Benchmark for CeCo4B (P6/mmm)

### Net moment
| source | value | notes |
|---|---|---|
| r2SCAN | 0.54 μB/atom | calculated |
| PBE | 0.393 μB/atom | calculated |
| lab | 0.183 μB | saturation moment per atom, CeCo4B type |
| lab | 0.298 μB | saturation moment per atom, CeCo4B type |

### Volume
| source | value | notes |
|---|---|---|
| r2SCAN | 12.36 Å³/atom | calculated |
| PBE | 12.42 Å³/atom | calculated |
| lab | 12.53 Å³/atom | diffraction |